{"compound": "SrCa2In2As4", "space_group": "C2/m, No. 12", "method": "PET-OMat-S (machine-learned potential)", "average volume per atom [Å³ per atom]": 29.8}
{"compound": "In3Ga2AlGeSb5", "space_group": "Fmm2", "system": "far pair", "method": "r2SCAN+D3(BJ)", "computed widest band gap in the vicinity of the Fermi level [eV]": 0.317, "computed E_gap (HOMO-LUMO) [eV]": 0.000}
{"compound": "ordered PbS0.25Te0.75(100)", "space_group": "C2/m, No. 12", "system": "7.3 Å slab", "method": "DFT-LDA", "E_vac − EF [eV]": 5.13}
{"compound": "SrMgSn", "space_group": "Pnma, No. 62", "method": "MACE-MPA-0 (machine-learned potential)", "average volume per atom [Å³ per atom]": 29.6, "experimental value": "volume 29.35 Å³/atom (diffraction)"}
{"compound": "Fe10O11", "space_group": "P-1, No. 2", "system": "Os-for-Fe substitution (site 3 of 5), substituted fraction x = 1/20", "method": "GGA-PBEsol", "remark": "not the ground state", "substitutional energy [eV]": 2.46}
{"compound": "CaNiAl", "space_group": "Pbcm", "system": "(010) surface, 7.5 Å film", "method": "vdW-DF2", "E_vac − EF [eV]": 3.43}
{"compound": "CaPt5Sb", "space_group": "P-1", "system": "neutral Ca vacancy (18-fold site), 42-atom cell", "method": "GGA-PBEsol", "average DOS within approximately ±0.4 eV of the Fermi level [states/eV per atom]": 0.639}
{"compound": "NaSnBr3", "space_group": "Cmc21, No. 36", "system": "two-dimensional (2D) nanosheet, 2-layer-thick film", "method": "rVV10", "ionization potential (IP) [eV]": 6.56}
{"compound": "Ti10Sn7", "space_group": "P-31m, No. 162", "system": "Zr-for-Ti substitution (14-fold site), substituted fraction x = 1/20", "method": "HSE", "average DOS within approximately ±0.4 eV of the Fermi level [states/eV per atom]": 0.602}
{"compound": "Sr3SeTe2(001)", "space_group": "Immm, No. 71", "system": "20.6 Å slab", "method": "HSE", "computed Eg [eV]": 2.12}
{"compound": "ZrTi2Mn", "space_group": "P4/mmm, No. 123", "method": "GGA-PBEsol", "bulk modulus K [GPa]": 130}
{"compound": "TiPdAl", "space_group": "P63/mmc, No. 194", "system": "neutral vacant Al site, 36-atom host supercell", "method": "HSE", "average DOS within approximately ±0.4 eV of the Fermi level [states/eV per atom]": 0.463}
{"compound": "AgBGeO4", "space_group": "I-4, No. 82", "system": "neutral vacant B site, 28-atom host supercell", "method": "GGA-PBEsol", "net spin magnetization integrated over the cell [Bohr magnetons]": 1.074, "largest local spin magnetic moment μ_spin [Bohr magnetons]": 0.131}
{"compound": "zircon (ZrSiO4)", "system": "S-for-O substitution, substituted fraction x = 1/32", "method": "r²SCAN", "remark": "doubtful: the cell isn't fully relaxed", "substitutional energy [eV]": 5.37}
{"compound": "NaAg2PS4", "space_group": "I-42m, No. 121", "system": "neutral vacant Ag site, pure-element reservoirs, 32-atom supercell", "method": "SevenNet-l3i5 (machine-learned potential)", "defect formation energy [eV]": 0.29}
{"compound": "Fe3Al2B2(110)", "space_group": "Cmmm, No. 65", "system": "14.2 Å slab", "method": "r²SCAN", "total magnetic moment per atom [μ_B/atom]": 0.53}
{"compound": "Sc3Hf3MnTeSe", "space_group": "P-6", "method": "MACE-MPA-0 (machine-learned potential)", "S-wave velocity of the polycrystalline material [km/s]": 2.100, "Debye temperature ΘD from the average sound velocity [K]": 254.6}
{"compound": "MgBe2Te3", "space_group": "Cc, No. 9", "system": "Ga-for-Be substitution (site 1 of 2), substituted fraction x = 1/12", "method": "DD-RSH-CAM", "computed widest band gap in the vicinity of the Fermi level [eV]": 1.629, "computed E_gap (HOMO-LUMO) [eV]": 0.750, "net spin magnetization integrated over the cell [Bohr magnetons]": 1, "largest local spin magnetic moment μ_spin [Bohr magnetons]": 0.240}
{"compound": "Pu4S3OF4", "space_group": "I-42m, No. 121", "method": "HSE", "total magnetic moment per atom [μ_B/atom]": 1.67}
{"compound": "CsCrI3", "space_group": "Pbcn", "method": "HSE", "remark": "doubtful", "computed widest band gap in the vicinity of the Fermi level [eV]": 1.512}
{"compound": "V6Cr5Al", "space_group": "C2/m", "system": "Ti substituting for V (next to 1 Al, 7 Cr and 6 V), 1 in 12", "method": "r2SCAN-L", "remark": "doubtful: it includes the strain energy of another functional's geometry", "substitutional energy [eV]": 0.31}
{"compound": "ordered LaRh2Ge1.5Si0.5", "space_group": "P-4m2, No. 115", "system": "Au-for-Rh substitution (site 1 of 3), substituted fraction x = 1/16", "method": "r2SCAN+D3(BJ)-ATM", "substitutional energy [eV]": 1.14}
{"compound": "Ta12SbAs17P6", "space_group": "Cm, No. 8", "method": "OFR2", "average DOS within approximately ±0.4 eV of the Fermi level [states/eV per atom]": 0.142}
{"compound": "AuCu4Sn", "space_group": "F-43m, No. 216", "system": "In-for-Sn substitution, substituted fraction x = 1/4", "method": "PET-OMAD-S (machine-learned potential)", "substitutional energy [eV]": -0.16}
{"compound": "Ti7Ni3(10-10)", "space_group": "P63mc, No. 186", "system": "13.5 Å slab", "method": "r2SCAN+rVV10", "surface energy γ [J m-2]": 2.29}
{"compound": "NbS2", "space_group": "Cmcm, No. 63", "method": "DFT-LDA", "average DOS within approximately ±0.4 eV of the Fermi level [states/eV per atom]": 0.724}
{"compound": "PtSbSe(010)", "space_group": "Pmn21, No. 31", "system": "15.5 Å slab", "method": "GGA-PBEsol", "surface energy γ [J m-2]": 1.31}
{"compound": "MgLaNO(100)", "space_group": "Pca21, No. 29", "system": "11.4 Å slab", "method": "HSE", "computed Eg [eV]": 2.52}
{"compound": "ScAlGe(100)", "space_group": "P4/nmm, No. 129", "system": "11.6 Å slab", "method": "DFT-LDA", "remark": "doubtful: it includes the strain energy of another functional's geometry", "surface energy γ [J m-2]": 1.40}
{"compound": "Ca3PBr3", "space_group": "Pm-3m, No. 221", "method": "HSE", "average volume per atom [Å³ per atom]": 29.1}
{"compound": "Ca3IrNi6B2", "space_group": "C2/m, No. 12", "method": "vdW-DF-cx", "average DOS within approximately ±0.4 eV of the Fermi level [states/eV per atom]": 0.540}
{"compound": "SrMg2PtGe(100)", "space_group": "I4mm, No. 107", "system": "6.6 Å slab", "method": "HSE", "remark": "doubtful: it includes the strain energy of another functional's geometry", "surface energy γ [J m-2]": 1.02}